Simulation summary

According to r²SCAN, BaSrBr₂F₂ (P4mm) has an atomic volume of 23.7 Å³/atom.
According to r²SCAN, CaTa₂O₄ (Pnnm) has an atomic volume of 12.5 Å³/atom.
In the lab, CuSO4 (Pnma) shows a volume of 11.36 Å³/atom (diffraction). According to r2SCANh, CuSO4 (Pnma) has an atomic volume of 11.3 Å³/atom.
At the r²SCAN level, Al(OH)F₂ (C2/c) shows an atomic volume of 8.6 Å³/atom.